Simulation summary

- Zn2Ag2LaBa [P-3m1, #164]: GGA-PBEsol bulk modulus 46 GPa
- ordered Mg0.25Cd0.75 [I4/mmm, #139]: GGA-PBEsol volume 20.7 Å³/atom; vs lab value: Mg0.25Cd0.75 (P63/mmc): volume 21.22 Å³/atom (diffraction)
- Y2CN2O2 [P-3m1, #164]: GGA-PBEsol calculated band gap 3.90 eV
- ordered Si0.5Sn0.5 [P63mc, #186], (0001) biaxial strain, ε = -1%: r²SCAN lowest optical phonon at the zone centre (negative if imaginary) 30.25 cm⁻¹
- Ga2MgSr [Fm-3m, #225]: MACE-MPA-0 (machine-learned potential) (remark: without LO-TO splitting) highest zone-center phonon frequency 159 cm-1
- OsSmGe3 [I4mm, #107], keeping the LaOsGe3 lattice: GGA-PBEsol net magnetic moment 1.12 μB/atom
- Ni2YMg2 [I4/mmm, #139]: AM05 density of states within about 0.2 eV of the Fermi level 0.638 states/eV per atom
- Co2MnSn [Fm-3m]: GGA-PBEsol (remark: without LO-TO splitting) highest zone-center phonon frequency 249 cm-1